| compound | space group | case | theory | remark | ω<sub>max</sub>(Γ) [cm^-1] | experimental value |
|---|---|---|---|---|---|---|
| AlPd<sub>2</sub>Mg<sub>2</sub> | Immm | - | DFT-HSE06 | without LO-TO splitting | 372 | - |
| Pb2CdS2Se | P-3m1 | - | DFT-PBEsol | without LO-TO splitting | 238 | - |
| ZnAgAu<sub>5</sub> | P4/mmm | - | DFT-PBEsol | without LO-TO splitting | 215 | - |
| LaPtCu2 | R3m | - | HSEsol | without LO-TO splitting | 220 | - |
| AlNiGe | F-43m | uniaxial strain ∥ [110]: +2.4%, transverse dimensions constant | HSEsol | without LO-TO splitting | 292 | - |
| SrGeV<sub>2</sub>O<sub>8</sub> | C2/m | - | CHGNet 0.3.0 (machine-learned potential) | without LO-TO splitting | 891 | - |
| Sn<sub>3</sub>Cd<sub>7</sub> | C2/m | - | DFT-PBEsol | without LO-TO splitting | 117 | - |
| Ag<sub>2</sub>Ca | Imma | -1.5% isotropic strain within the (010) plane | DFT-r2SCAN | without LO-TO splitting | 186 | - |
| Sn4Se2STe | Cmmm | - | SevenNet-l3i5 (machine-learned potential) | without LO-TO splitting | 149 | - |
| Ga2Al3P4As | Imm2 | +2.4% biaxial strain in the (010) plane | DFT-r2SCAN | without LO-TO splitting | 454 | - |
| Co<sub>2</sub>ScYMg | I-4m2 | - | DFT-HSE06 | without LO-TO splitting | 340 | - |
| Sn<sub>2</sub>Pb<sub>3</sub>ZnTe<sub>6</sub> | C2/m | - | PET-OMAD-S (machine-learned potential) | without LO-TO splitting | 119 | - |
| rhombohedral S | R-3 | at 2 GPa | r²SCAN+D3(BJ) | without LO-TO splitting | 472 | S (R-3) at ambient pressure: highest zone-centre phonon = 471 cm⁻¹ (183 K, Raman) |
| NiSb<sub>2</sub> | Fm-3m | lattice fixed to that of PtSb<sub>2</sub> | optB88-vdW | without LO-TO splitting | 92 | - |
| Zr<sub>2</sub>CSi | P6<sub>3</sub>/mmc | - | DFT-PBEsol | without LO-TO splitting | 566 | - |
| V<sub>2</sub>BC | Amm2 | lattice fixed to that of Ti<sub>2</sub>BC | PET-MAD-S 1.6 (machine-learned potential) | without LO-TO splitting | 634 | - |
| CuHf<sub>5</sub> | P4/mmm | - | MACE-MPA-0 (machine-learned potential) | without LO-TO splitting | 126 | - |
| B<sub>2</sub>PAs | P-4m2 | +1.5% isotropic strain within the (100) plane | GFN1-xTB (tight binding) | without LO-TO splitting | 728 | - |
| ScO2 | C2/m | - | DFT-r2SCAN | without LO-TO splitting | 964 | - |
| Sn<sub>4</sub>Ni | I4/mmm | -1.2% isotropic strain within the (001) plane | MACE-MPA-0 (machine-learned potential) | without LO-TO splitting | 174 | - |
| δ-Al<sub>3</sub>Pd<sub>2</sub> | - | pressure: 3 GPa | MEAM (force field) | without LO-TO splitting | 336 | - |
| Pb3S2Se | C2/c | - | PET-OMat-S (machine-learned potential) | without LO-TO splitting | 200 | - |
| defect chalcopyrite Ga<sub>2</sub>MnSe<sub>4</sub> | - | -2.4% isotropic strain within the (001) plane | B3LYP | without LO-TO splitting | 241 | unstrained Ga2MnSe4 (I-4): highest zone-centre phonon = 255.3 cm⁻¹ (single crystal, 295 K, polarised Raman) |
| skippenite (Bi2Se2Te) | R-3m | -1.5% biaxial strain in the (0001) plane | GFN1-xTB (tight binding) | without LO-TO splitting | 213 | unstrained Bi2Se2Te (rhombohedral tetradymite-type, R-3m): highest zone-centre phonon = 159 cm⁻¹ (300 K, polarised micro-Raman) |
| LiSrN | I4mm | - | DFT-PBEsol | without LO-TO splitting | 588 | - |
| AgB | I4/mmm | - | SevenNet-l3i5 (machine-learned potential) | without LO-TO splitting | 1057 | - |
| B<sub>5</sub>N<sub>4</sub>P | I-4 | - | DFT-r2SCAN | without LO-TO splitting | 1077 | - |
| SnCa<sub>2</sub>GeP<sub>4</sub> | I-4 | - | DFT-PBEsol | without LO-TO splitting | 379 | - |
| YClBr<sub>2</sub> | C2/m | +0.75% isotropic strain within the (001) plane | PET-MAD-S 1.6+D3(BJ) (machine-learned potential) | without LO-TO splitting | 261 | - |
| AlV<sub>3</sub> | P4/mmm | -0.8% isotropic strain within the (100) plane | MACE-MPA-0 (machine-learned potential) | without LO-TO splitting | 291 | - |
| IrSbTe | P2<sub>1</sub>3 | - | DFT-PBEsol | without LO-TO splitting | 206 | - |
| OsNb<sub>11</sub> | Immm | pressure: 3 GPa | DFT-PBEsol | without LO-TO splitting | 247 | - |